DFT results

At the LDA level, tin(IV) bromide (SnBr₄) (P2₁/c) (at 4 gigapascals) shows a hole mass (harmonic mean over directions) of 0.751 m_e.
As measured, unstrained BN (P-6m2) has an optical gap of 6.04 eV (deep-UV cryogenic micro-photoluminescence of the exciton). According to HSE06@PBE, boron nitride (BN) (P6̄m2) ((0001) in-plane biaxial strain of -0.8%) has a calculated band gap of 5.7 eV.
At the LDA level, Al1 Br2 Pb2 Pd3 (Imm2) shows a calculated band gap of 0.0 eV.
At the GFN1-xTB (tight binding) level, Ga3PAs2 (P3m1) (+1.5% biaxial strain in the (0001) plane, other dimensions held) shows an energy relative to the unstrained cell of 4.666 meV/atom and a mean in-plane stress, positive in tension of 2.037 GPa.
According to PBE, MnFe2CoNi8 (P4/mmm) (-4.5% uniaxial strain along [001], other dimensions held) has a mean distance to the nearest neighbour of 2.446 Å, a shortest distance from Fe to its first shell of neighbours of 2.439 Å and a longest distance from Fe to its first shell of neighbours of 2.505 Å.
According to r2SCAN+D3(BJ), Sn5S3Se7 (P3m1) (-3% biaxial strain in the (0001) plane) has a strain normal to the (0001) plane of 2.308 %.
At the EAM (force field) level, Co1 Fe6 Pt1 (P4/mmm) shows an elastic constant C44 of 129.6 GPa.
According to PBEsol, Hf1 O6 Sr2 Ti1 (Amm2) (+3% biaxial (001) strain at constant perpendicular cell length) has an electron effective mass of 1.60 electron masses.
As measured, PbSnO3 (Fd-3m) has a volume of 15.39 Å³/atom (diffraction). At the MACE-MPA-0 (machine-learned potential) level, cubic perovskite lead metastannate (Pm3̄m) shows a volume of 14 Å³ per atom.
At the rev-vdW-DF2 level, VReSe4 (P-3m1) (at 0.5 GPa) shows a lattice constant a of 3.305 Å, a lattice constant c of 24.92 Å, a density of 7.792 g/cm³, a mean distance to the nearest neighbour of 2.506 Å and a mean distance from the Se site to its 3 nearest neighbours of 2.509 Å.
At the PET-OMat-S (machine-learned potential) level, As1 Ga1 In1 P1 (R3m) (remark: without LO-TO splitting) shows a highest zone-center phonon of 326 cm⁻¹.
As measured, InS (Pnnm) has a formation enthalpy of -32 kcal/mol, or -0.694 eV/atom (298 K). According to PBE+D3(BJ), indium monosulfide (InS) (R3m) has a formation energy of -0.6 eV per atom.
At the MACE-MPA-0 (machine-learned potential) level, Hg1 S1 Te1 Zn1 (P3m1) shows a bulk modulus of 45 GPa.
At the PBEsol level, Bi1 Na6 O8 Sb1 (P2) ((100) in-plane biaxial strain of -4.5%) (remark: doubtful) shows a hole mass (harmonic mean over directions) of 4.180 m_e.
At the WC level, Hf3 O8 W1 (Cmmm) (remark: doubtful: the average over energy may be far from the value at the Fermi level itself, and can even change the other way) shows a density of states within about 0.4 eV of the Fermi level of 0.505 states/eV per atom.
At the LDA level, MgHgAl4O8 (F-43m) shows an electron effective mass of 0.30 electron masses.
At the PBE0@PBE level, Cd2 Mg1 Se3 (Imm2) shows a calculated smallest direct gap of 2.735 eV.
According to r2SCAN, PtAsCu6 (Fm-3m) (remark: without LO-TO splitting) has a highest zone-center phonon of 238 cm⁻¹.
At the PBEsol level, Co2 Cu1 Mo1 (P4/mmm) (remark: without LO-TO splitting) shows a highest zone-center phonon of 268 cm⁻¹.
According to LDA, HfTiW2Si4 (Pm) has a density of states within about 0.2 eV of the Fermi level of 0.352 states/eV per atom.
At the r2SCAN level, Al1 C1 Cr1 Nb1 (P6̄m2) (+2.4% biaxial (112̄0) strain at constant perpendicular cell length) shows a calculated band gap of 0.0 eV.
At the r2SCAN level, Cd1 F6 Li1 Ni1 (P3̄1c) shows a magnetic moment of 0.0 μB per atom.
According to PBEsol, As1 Ni1 Tm1 (F4̄3m) (at the lattice parameters of TmNiSb) has a mean distance to the nearest neighbour of 2.711 Å and a mean distance from the As site to its 4 nearest neighbours of 2.711 Å.
According to PBE, In1 N2 Y1 (Imm2) has an energy relative to the P4/nmm order of 23.78 meV/atom.
At the revTPSS level, Ge1 O8 Pb1 Si2 (P3m1) shows an electron effective mass of 0.64 electron masses.
According to PBEsol, Co3 Ni2 Si10 (Immm) ((100) in-plane biaxial strain of -3%) has a calculated band gap of 0.0 eV.
According to PBE, Ga1 In1 Se3 (R32) (remark: doubtful) has a density of states within about 0.2 eV of the Fermi level of 0.026 states/eV per atom.
According to PBE+D3(BJ), Au1 F5 K2 (Cmcm) (remark: doubtful) has a hole mass (harmonic mean over directions) of 2.982 m_e.
According to PBE, titanium monosilicide (TiSi) (Cmmm) has a density of states within about 0.2 eV of the Fermi level of 0.596 states/eV per atom.
According to PBEsol, Cu2 Ir1 N6 Re1 (R3̄) (at 4 gigapascals) has a change in volume of -1.525 %.
At the PBE level, Al1 As3 Ba3 (Cmce) ((001) in-plane biaxial strain of +4.5%) shows a hole mass (harmonic mean over directions) of 0.612 m_e.
According to PBEsol, Ge4 Pb3 Sn1 (P4̄3m) has a formation energy of 0.2 eV per atom.